First-principles data

InAl5N5Sb (Cm) was studied in DFT-PBEsol, where its volume per atom equals 14.3 Å³/atom. TiCuB (P-3m1) (+3% biaxial strain in the (0001) plane) was studied in SCAN (remark: doubtful: the average over energy may be far from the value at the Fermi level itself, and can even change the other way), where its density of states within about 0.2 eV of the Fermi energy equals 0.392 states/eV per atom. Hg3 Pb1 Te4 (R3m, rhombohedral) was studied in PET-OMAD-S (machine-learned potential), where its heat of formation equals -0.12 eV/atom. Al5 Ga1 In1 P7 (R3m, rhombohedral) (+2% (0001) biaxial strain, out-of-plane dimension fixed) was studied in revPBE0, where its computed minimum direct band gap equals 2.899 eV, its strain energy Es equals 10.81 meV/atom and its average in-plane stress (tensile positive) equals 3.877 GPa. Within rVV10, C18H12N4 (P-1) (at 1.5 GPa) is found to have a volume per atom of 9.6 Å³/atom. Measurements on C18H12N4 (P-1) at ambient pressure find a volume of 11.19 Å³/atom (295 K, diffraction). Within PET-MAD-S 1.6 (machine-learned potential), Cd1 Hg2 S2 Se1 (Cmc21, orthorhombic) is found to have a heat of formation of -0.42 eV/atom. ruthenium monosilicide (RuSi) (Pmmn, orthorhombic) was studied in PBEsol+DMFT, where its largest local d moment surviving at long times in the paramagnet equals 0.081 μB, its max. instantaneous d moment equals 1.441 μB and its quasiparticle mass enhancement 1/Z equals 1.140. Within DFT-r2SCAN, Co1 Ir4 Ru3 (Amm2, orthorhombic) (-1.5% uniaxial strain parallel to [100]) is found to have a volume per atom of 13.5 Å³/atom. Cu1 La2 Ni4 Si3 (P-4m2, tetragonal) (-0.5% biaxial strain parallel to (110)) was studied in DFT-r2SCAN, where its lattice parameter a equals 4.122 Å, its lattice constant c equals 9.442 Å, its crystal density equals 6.837 g/cm³, its average nearest-neighbor distance equals 2.515 Å, its minimum first-shell distance around Cu equals 2.392 Å and its longest Cu bond length in the first coordination shell equals 2.392 Å. Within DFT-PBEsol, Ga2 In2 Sb1 Te3 (Imm2, orthorhombic) is found to have a density of states within about 0.2 eV of the Fermi energy of 0.346 states/eV per atom. Within AM05, TiMn4Mo (F-43m) is found to have a heat of formation of -0.19 eV/atom. Within SevenNet-0 (machine-learned potential), AuCd-type NbPt (+1.5% [001]/[100] shear strain) is found to have a strain energy Es of 0.457 meV/atom and a stress in shear of 0.578 GPa.